At the revTPSS level, dimolybdenum nitride (Mo₂N) in P4/nmm shows a calculated band gap of 0.00 eV. In the lab, Mo2N (phase not stated) shows a band gap of 0 eV (a metal, no gap).

At the HSE level, GaAl₅O₉ in P3c1 shows a calculated band gap of 7.21 eV.

At the DD-r2SCANH level, silica (SiO₂) in Im-3m shows a calculated band gap of 11.08 eV. As measured, SiO2 (quartz, P3121) has a band gap of 9.0 eV (approximate).

According to HSE, strontium arsenate (Sr₃(AsO₄)₂) in R-3m has a calculated band gap of 6.15 eV.

According to HSE, BaCuSi2O6 in I4/mmm has a calculated band gap of 4.30 eV.

According to HSE, LuHfTaO₆ in Pna2₁ has a calculated band gap of 6.01 eV.

According to HSE, K₄Ce₃O₇(O₂) in Cm has a calculated band gap of 3.32 eV.

At the DD-r2SCANH with spin-orbit coupling level, Cs₂GeSe₃ in C2/m shows a calculated band gap of 3.63 eV.

According to HSE, SrB₂S₄ in R-3 has a calculated band gap of 3.94 eV.

At the HSE level, Sr₃NiAs₂S₂ in Cmcm shows a calculated band gap of 1.06 eV.

According to HSE, CaRu2O6 in P-31m has a calculated band gap of 2.36 eV.

At the HSE level, In8W7Se22 in P-6 shows a calculated band gap of 0.57 eV.

According to r²SCAN, RbNaY₂O₄ in P6₃/mmc has a calculated band gap of 4.63 eV.

At the HSE level, Na2Ba4Ca3MgB6N12 in C2/m shows a calculated band gap of 3.50 eV.

According to HSE, Tl₂PdSnSe₄ in I4/mcm has a calculated band gap of 0.74 eV.

According to HSE06+D3, CuBe₂GaTe₄ in I-42m has a calculated band gap of 1.53 eV.

According to r²SCAN, ordered Ge₀.₂₅Si₀.₇₅O₂ in Cc has a calculated band gap of 5.48 eV.

At the r²SCAN level, CdSc₄Hf(AsO₄)₆ in Imm2 shows a calculated band gap of 3.95 eV.

According to HSE, palladium(II) selenide (PdSe) in P4₂/mmc has a calculated band gap of 0.00 eV. Measurements on PdSe (P42/m) find a band gap of 0.2 eV (thermal gap).

At the HSE level, GaAl3O6 in R3 shows a calculated band gap of 6.88 eV. As measured, GaAl3O6 (alloy, R-3c) has a band gap of 7.88 eV (film, XPS energy-loss onset).

At the GW (G₀W₀@r2SCAN) level, LiAs₃O₈ in C2/c (start: r²SCAN) shows a calculated band gap of 3.92 eV.

According to r²SCAN, Al6SnO11 in C2/m has a calculated band gap of 3.54 eV.

According to HSE, NaSr₄GaAs₂Te₃ in C2/c has a calculated band gap of 1.89 eV.

According to HSE, MgZn2O3 in P63mc has a calculated band gap of 3.14 eV. As measured, MgZn2O3 (alloy, P63mc) has a band gap of 3.99 eV (film, optical transmission).

At the HSE level, Mg8Mo16PoO55 in P1 shows a calculated band gap of 2.42 eV.

At the HSE level, Ca₂Ge₇O₁₆ in P-4b2 shows a calculated band gap of 5.08 eV. In the lab, it shows an optical gap of 5.5 eV (powder, diffuse reflectance).

At the HSE level, TiTeO₅ in P2₁/c shows a calculated band gap of 3.65 eV.

At the HSE level, RbAcTa₂O₇ in P4/mmm shows a calculated band gap of 3.93 eV.

According to HSE, CdZnSeS in Pca2₁ has a calculated band gap of 2.24 eV. In the lab, Cd0.5Zn0.5S0.5Se0.5 (wurtzite, P63mc) shows a band gap of 2.45 eV (film, 300 K, optical transmission).

At the HSE level, Ba₃Rh₂O₉ in R-3c shows a calculated band gap of 2.17 eV.

At the DD-r2SCANH with spin-orbit coupling level, defect chalcopyrite cadmium indium telluride in I-4 shows a calculated band gap of 1.61 eV. Measurements on CdIn2Te4 (I-4) find a band gap of 1.26 eV.

According to HSE, NaIn₃Se₃ in Pnnm has a calculated band gap of 1.33 eV.